First-principles data

Task: estimate the r2SCAN meta-GGA result for a 2D sheet of ordered TlGaS₀.₅Se₁.₅ (remark: doubtful).
Answer: electron affinity 5.34 eV

Task: estimate the r2SCAN meta-GGA result for Hf₂TiIrSi₄ (hafnium titanium iridium silicide) [Pm] ([010] axis strained uniaxially by -1.5%).
Answer: density of states within about 0.2 eV of the Fermi level 0.390 states/eV per atom, energy relative to the unstrained cell 1.779 meV/atom and uniaxial stress, positive in tension -2.540 GPa

Q: What does DFT (PBE) give for GdGa3O6 [Cm] (+3.6% biaxial strain in the (001) plane, other dimensions held)?
A: The mean distance to the nearest neighbour is 1.949 Å, the shortest distance from O to its first shell of neighbours is 1.840 Å and the longest distance from O to its first shell of neighbours is 2.349 Å.

Q: What does vdW-DF-cx give for Cu2PbSnS5 [P3m1]?
A: The volume is 19.2 Å³ per atom.

Q: What does DFT (PBEsol) give for the Pd-Co compound PdCo₃ [Fm3̄m]?
A: The volume is 11.8 Å³ per atom.

Task: estimate the PET-OMAD-S (machine-learned potential) result for ordered CdTe₀.₇₅Se₀.₂₅ [P4̄3m] (-1.5% (111) biaxial strain).
Answer: lowest optical phonon at the zone centre (negative if imaginary) 29.18 cm⁻¹

Q: What does DFT (PBE) give for Cu2Co3Ni3 [R-3m] (at 10 GPa)?
A: The lattice constant a is 3.931 Å, the lattice constant c is 19.19 Å, the density is 9.310 g/cm³, the mean distance to the nearest neighbour is 2.394 Å, the shortest distance from Ni to its first shell of neighbours is 2.387 Å and the longest distance from Ni to its first shell of neighbours is 2.410 Å.

Q: What does PET-OMAD-S (machine-learned potential) give for wurtzite ZnTe [P6₃mc]?
A: The shear modulus (Hill average) is 23.25 GPa, the Young's modulus (Hill average) is 60.09 GPa, the elastic constant C11 is 81.65 GPa, the elastic constant C12 is 36.81 GPa, the elastic constant C13 is 25.93 GPa and the elastic constant C33 is 93.83 GPa.
Measurements on ZnTe (F-43m) find a shear modulus of 23.5 GPa and a Young's modulus of 61.1 GPa.

Task: estimate the DFT (PBEsol) result for a 2D sheet of ordered Sb₂S₁.₅Se₀.₅Te (-1.2% in-plane uniaxial strain perpendicular to the shortest lattice vector) (remark: doubtful).
Answer: electron affinity 4.53 eV

Task: estimate the DFT (PBEsol) result for fluorite TiO₂ [Fm3̄m].
Answer: volume 9.1 Å³ per atom
Experiment gives TiO2 (P42/mnm) a volume of 10.39 Å³/atom (diffraction).

Q: What does DFT-LDA give for ordered Mg₀.₄Zn₀.₆O [Imm2] (+0.5% (001) biaxial strain)?
A: The hole mass (harmonic mean over directions) is 1.223 m_e.

Task: estimate the PET-MAD-S 1.6 (machine-learned potential) result for Cs₄SnS₄ (cesium tin sulfide) [P4̄3m].
Answer: volume 38.3 Å³ per atom

Task: estimate the vdW-DF result for Pb₄Sn₃Se₇ (lead tin selenide) [R3̄m] (-2% (0001) biaxial strain).
Answer: energy relative to the unstrained cell 5.697 meV/atom and mean in-plane stress, positive in tension -1.484 GPa

Q: What does PET-MAD-S 1.6 (machine-learned potential) give for ordered Ta₀.₅Nb₀.₅C [P4/mmm]?
A: The bulk modulus is 235 GPa.

Task: estimate the PET-MAD-S 1.6 (machine-learned potential) result for ScBa₂NbO₆ (scandium barium niobium oxide) [P4/mmm] (+3% (001) biaxial strain).
Answer: energy relative to the unstrained cell 23.58 meV/atom and mean in-plane stress, positive in tension 8.521 GPa

Q: What does SevenNet-l3i5 (machine-learned potential) give for Zr4NbO10 [Immm] (remark: without LO-TO splitting)?
A: The highest zone-center phonon is 619 cm⁻¹.

Task: estimate the DFT (PBEsol) result for the Ir-Ni-Cu compound IrNi₂Cu₂ [R3̄m] (at the lattice parameters of CoNi₂Cu₂).
Answer: density of states within about 0.2 eV of the Fermi level 0.973 states/eV per atom

Task: estimate the MACE-MPA-0 (machine-learned potential) result for GeP₂Te₄ [I4̄m2] (P = 4 GPa).
Answer: volume 24.6 Å³ per atom

Q: What does AM05 give for Pb₂ScNbO₆ (lead scandium niobium oxide) [Amm2]?
A: The volume is 13.8 Å³ per atom.

Task: estimate the r2SCAN meta-GGA result for Pb₄Nb₂O₉ (lead niobium oxide) [P3̄m1].
Answer: volume 15.9 Å³ per atom

Task: estimate the DFT (PBEsol) result for Ag2In [P63/mmc].
Answer: density of states within about 0.2 eV of the Fermi level 0.225 states/eV per atom

Q: What does SevenNet-l3i5 (machine-learned potential) give for Ta₂NbPO₁₀ [Pmm2]?
A: The volume is 11.9 Å³ per atom.

Q: What does r2SCAN meta-GGA give for the Ta-V-Re compound TaVRe [Imma] ([001] axis strained uniaxially by +1%)?
A: The density of states within about 0.2 eV of the Fermi level is 0.791 states/eV per atom.

Task: estimate the r2SCAN+SOC result for Ta₂NbC₃ (tantalum niobium carbide) [C2/m] (remark: doubtful: it includes the strain energy of another functional's geometry).
Answer: formation energy -0.73 eV per atom

Q: What does AM05 give for WRu2 [Fd-3m]?
A: The density of states within about 0.2 eV of the Fermi level is 1.302 states/eV per atom.

Task: estimate the DFT (PBE) result for the Mn-Zn compound MnZn₄ [Im3̄m] (remark: not the ground state).
Answer: volume 17.5 Å³ per atom

Task: estimate the revPBE result for GeSiN₂O [Cc].
Answer: computed smallest direct gap 4.174 eV

Task: estimate the rigid-ion Morse (force field) result for Mg₂SiO₄ [P3̄m1] ([0001] axis strained uniaxially by +2%).
Answer: energy relative to the unstrained cell 3.808 meV/atom and uniaxial stress, positive in tension 5.701 GPa

Task: estimate the TPSS result for SbSI [P2₁/m] (-1.5% strain along [100], no Poisson relaxation).
Answer: computed smallest direct gap 1.564 eV
Measurements on unstrained SbSI (phase not stated) find a smallest direct gap of 2.03 eV (thermoabsorption).

Q: What does DFT (PBE) give for BaMnSb (barium manganese antimonide) [Pnma]?
A: The magnetic moment is 1.33 μB per atom.

Task: estimate the DFT (PBEsol) result for Nb₂CN [P3̄m1] (+2% (0001) biaxial strain).
Answer: strain normal to the (0001) plane -1.177 %

Q: What does r2SCAN+rVV10 give for the Ni-Cu compound NiCu [Cmmm]?
A: The mean Fermi velocity is 3.374 10⁵ m/s.